Calculated properties

Q: What does PET-OMat-S (machine-learned potential) give for rhombohedral SnAl₄ intermetallic (R3̄m, no. 166)?
A: The volume per atom is 19.2 A^3/atom.

Q: What does rigid-ion Morse (force field) give for SrNiSi2O6 (C2/c)?
A: The volume per atom is 11.7 A^3/atom.

Task: estimate the SevenNet-l3i5 (machine-learned potential) result for SnWO5 (Pm).
Answer: volume per atom 14.3 A^3/atom

Task: estimate the rev-vdW-DF2 result for monoclinic Pt₄S₃Se₄Te (Pm, no. 6).
Answer: volume per atom 21.5 A^3/atom

Task: estimate the SevenNet-l3i5 (machine-learned potential) result for monoclinic Si₅C₇ (Cm, no. 8).
Answer: volume per atom 10.9 A^3/atom

Task: estimate the PET-MAD-S 1.6 (machine-learned potential) result for Zn5HgSe2Te4 (P3m1).
Answer: volume per atom 27.6 A^3/atom

Task: estimate the PBEsol result for trigonal Zn₆SeS₂Te₃ (P31m, no. 157) ((0001)-plane biaxial strain: +1.6%).
Answer: volume per atom 24.5 A^3/atom

Q: What does PET-OMAD-S (machine-learned potential) give for orthorhombic PtSi (Pnma) (-1% uniaxial strain along [100])?
A: The volume per atom is 14.8 A^3/atom.
Experiment gives unstrained PtSi (Pnma) a volume of 14.95 Å³/atom (diffraction).

Q: What does PBEsol give for orthorhombic Zn₃Se₂S (Cmc2₁, no. 36)?
A: The volume per atom is 21.3 A^3/atom.

Task: estimate the PET-OMat-S (machine-learned potential) result for rhombohedral InGaN₂ (indium gallium nitride) (R3m, no. 160).
Answer: volume per atom 13.9 A^3/atom

Task: estimate the LDA result for trigonal In₂GaN₃ (indium gallium nitride) (P3m1, no. 156).
Answer: volume per atom 13.8 A^3/atom

Q: What does MACE-MPA-0 (machine-learned potential) give for Ba2NbSnO6 (I4/m) (remark: doubtful)?
A: The volume per atom is 14.9 A^3/atom.

Task: estimate the EAM (force field) result for D022 TaAl3 (I4/mmm) (+1% uniaxial strain along [001]).
Answer: volume per atom 16.9 A^3/atom
As measured, unstrained TaAl3 (I4/mmm) has a volume of 15.75 Å³/atom (293 K, diffraction).

Q: What does SevenNet-0 (machine-learned potential) give for CsGeI2Br (Pmmm) (+1.6% biaxial strain in the (001) plane)?
A: The volume per atom is 41.5 A^3/atom.

Q: What does PBE give for trigonal SiGe (P3̄m1, no. 164)?
A: The volume per atom is 21.9 A^3/atom.

Task: estimate the PBEsol result for monoclinic Pd₂CrNiO₄ (palladium chromium nickel oxide) (P2/m, no. 10).
Answer: volume per atom 10.7 A^3/atom